Calculations on a neutral Nb vacancy in NbS2 (space group P63/mmc) (24-atom cell) with DFT-LDA yield an average DOS within approximately ±0.4 eV of the Fermi level of 0.612 states/eV per atom.
Calculations on Ti4Si3Ge (space group Pmmm) with WC yield an average DOS within approximately ±0.4 eV of the Fermi level of 0.619 states/eV per atom.
Calculations on HfTiNb2Ge8 (space group C222) with DFT (PBE) yield a density ρ of 8.209 g/cm3, an average nearest-neighbor distance ⟨dNN⟩ of 2.664 Å, a lattice parameter along the a axis of 8.777 Å, a unit cell dimension b of 8.963 Å, a unit cell dimension c of 5.108 Å and a mean interatomic distance between titanium and its 10 nearest neighbouring atoms of 2.813 Å.
With r2SCAN meta-GGA, we obtain for PtCuAl4 (space group R-3m) a formation energy from the elements of -0.59 eV per atom.
With DFT (PBE), we obtain for FeB-type titanium monoboride a V/N of 10.7 Å³ per atom. As measured, it has a volume of 10.67 Å³/atom (diffraction).
Calculations on a neutral Co-on-Ag antisite (CoAg) (next to 7 Ag, 3 Co and 2 Cu) in CoAg2Cu (space group Cm) (24-atom cell) with DFT (PBEsol) yield an average displacement of first-nearest-neighbor atoms away from the defect site of -0.073 Å and a largest displacement magnitude among host-lattice atoms of 0.181 Å.
With DFT (PBE), we obtain for Si substituting for Ga in InGaN2 (space group P-4m2) (under -2% of biaxial strain in the (001) plane, 1 in 8) a lattice parameter along the a axis of 3.312 Å, a unit cell dimension c of 4.926 Å, an avg. dopant–NN distance (4 neighbors) of 1.797 Å and a volume change per atom of -0.338 %.
With DFT (PBE), we obtain for the (10-10) surface plane of silver subfluoride (space group P-3m1) (7.5 Å film) a work function φ of 4.76 eV.
Calculations on the (110) surface of zinc-blende AlP (space group F-43m) (9.7 Å film) with DFT (PBE) yield a VBM depth below vacuum of 5.71 eV.
With r2SCAN+rVV10, we obtain for a neutral Te monovacancy (VTe) (site 3 of 3) in ordered MoSe0.5Te1.5 (space group P3m1) (24-atom cell, from the pure elements) a defect formation enthalpy ΔHf of 2.97 eV.
Calculations on a neutral Se monovacancy (VSe) in NbSnS3Se (space group P3m1) (24-atom cell, from the pure elements) with optB88-vdW (remark: doubtful: it includes the strain energy of another functional's geometry) yield a defect formation enthalpy ΔHf of 2.18 eV.
With DFT (PBEsol), we obtain for Si3GeCSn (space group P1) a polycrystalline shear modulus in the Voigt-Reuss-Hill approximation of 63.27 GPa, an E_VRH of 156.0 GPa, a highest zone-center phonon frequency of the computed cell of 743.7 cm^-1 and a ΔE_mix vs. Cm Si3Ge2Sn and Cm Si3C2Sn of -5.269 meV/atom.
With PET-OMat-S (machine-learned potential), we obtain for TaW2N3 (space group P-62m) an elastic stiffness c44 of 127.8 GPa.
Calculations on Ti substituting for Ta (site 2 of 2) in ZrTa4C5 (space group C2/m) (1 in 12) with optB86b-vdW (remark: doubtful: it includes the strain energy of another functional's geometry) yield an energy of substitution of -0.81 eV.
With DFT (PBE), we obtain for Fe substituting for Cu in CuTi2S4 (space group I41/amd) (1 in 4) a lattice parameter along the a axis of 7.086 Å, a unit cell dimension c of 10.03 Å, an avg. dopant–NN distance (4 neighbors) of 2.235 Å and a volume change per atom of 0.104 %.
Calculations on the (100) surface plane of sodium iron arsenide (space group P4/nmm) (9.8 Å film) with DFT (PBE) (remark: doubtful) yield a γ_surf of 0.99 J m-2.
Calculations on K2HN (space group R3m) with optB86b-vdW yield a calculated band gap of 0.48 eV.
With SevenNet-l3i5 (machine-learned potential), we obtain for the (110) surface of MnNiAl2 (space group P4/mmm) (5.9 Å film) a γ_surf of 1.63 J m-2.
Calculations on a P-on-S substitution (PS) (site 1 of 3) in WReS3Se (space group P3m1) (16.7% P) with RPBE yield an average DOS within approximately ±0.4 eV of the Fermi level of 0.245 states/eV per atom.
With TPSS, we obtain for TaNbVN3 (space group Amm2) an average DOS within approximately ±0.4 eV of the Fermi level of 0.147 states/eV per atom.
Calculations on a (10-10) film of GaN (about 8 Å thick, with Al for the outermost Ga) with DFT (PBEsol) yield a VBM depth below vacuum of 5.48 eV.
With DFT (PBE), we obtain for Li16Nb2N8O (space group R-3) a lattice parameter along the a axis of 5.976 Å and a unit cell dimension c of 25.46 Å. Measurements on Li16Nb2N8O (R-3) find a = 5.984 Å (single crystal, single-crystal diffraction).
Calculations on the (11-20) surface of HfZrN2 (space group P-6m2) (7.9 Å film) with DFT (PBE) yield an average DOS within approximately ±0.2 eV of the Fermi level of 0.537 states/eV per atom.
With SevenNet-l3i5 (machine-learned potential), we obtain for the (100) surface plane of TiW2 (space group Fmmm) (9.5 Å film) a γ_surf of 3.78 J m-2.
Calculations on a sheet of 2H-WS2 (space group P63/mmc) (5 layers) with r2SCAN+rVV10 yield an electron affinity χ of 4.08 eV. Measurements on WS2 (R3m) find an electron affinity of 3.62 eV (film, 1 layer, inverse photoemission with UPS).
With LDA+U, we obtain for SnPbZrTiO6 (space group Pmm2) a calculated band gap of 1.56 eV.
With PET-OMat-S (machine-learned potential), we obtain for a neutral Ge-on-C antisite (site 3 of 4) in Sn2Si3C4Ge (space group Cm) (30-atom cell, from the pure elements) a defect formation enthalpy ΔHf of 0.06 eV.
Calculations on FeCoB2 (space group Pmc21) with PET-OMat-S (machine-learned potential) yield a formation energy from the elements of -0.36 eV per atom.
With DFT (PBE), we obtain for the (11-20) surface plane of Ga3NAs2 (space group P3m1) (5.6 Å film) an electron affinity χ of 4.25 eV.
With DFT-LDA, we obtain for a B-on-N substitution (BN) (next to 2 Ti and 4 Zr) in Ti2ZrCN2 (space group I4mm) (1 in 10) an average DOS within approximately ±0.4 eV of the Fermi level of 0.334 states/eV per atom.
Calculations on the (0001) surface plane of hcp indium (15.8 Å film) with DFT (PBEsol) yield an average DOS within approximately ±0.2 eV of the Fermi level of 0.479 states/eV per atom.
Calculations on the (010) surface plane of TiTaSi4 (space group Amm2) (3.5 Å film) with PW91 yield a work function φ of 4.69 eV.